According to r²SCAN, Reuss's bound at 300 K, scheelite-type calcium wolframate has a bulk modulus K of 79 GPa. Experiment gives CaWO4 (I41/a) a bulk modulus of 78 GPa.

At the RPBE level, hexagonal rhenium diboride (P6$_3$/mmc, No. 194) shows a bulk modulus K of 329 GPa. Measurements on it find a bulk modulus of 383 GPa (hexagonal ReB2 type, 295 K, resonant ultrasound spectroscopy).

According to r²SCAN+rVV10, Reuss's bound at 300 K, rock salt barium monosulfide (Fm$\bar{3}$m, No. 225) has a bulk modulus K of 45 GPa. When BaS (Fm-3m) is measured, the bulk modulus is 55.1 GPa (diamond-anvil powder XRD).

According to B3LYP, hexagonal AlTi$_4$N$_3$ (P6$_3$/mmc, No. 194) has a bulk modulus K of 208 GPa. When it is measured, the bulk modulus is 216 GPa (MAX phase).

At the revPBE, Reuss's bound, as under hydrostatic pressure level, calcite calcium carbonate (R$\bar{3}$c, No. 167) shows a bulk modulus K of 64 GPa. Experimentally, it has a bulk modulus of 76.8 GPa (calcite, isotropic polycrystalline average).

According to optB86b-vdW, C11b moly disilicide has a bulk modulus K of 207 GPa. Measurements on MoSi2 (I4/mmm) find a bulk modulus of 193.5 GPa (tetragonal, about 96% dense, 6.041 g/cc).

According to B3LYP, chalcopyrite CGSe has a bulk modulus K of 56 GPa. As measured, CuGaSe2 (I-42d) has a bulk modulus of 71 GPa (chalcopyrite).

According to optB88-vdW, B1 calcium monotelluride has a bulk modulus K of 40 GPa. In the lab, CaTe (Fm-3m) shows a bulk modulus of 41.8 GPa (high-pressure X-ray diffraction).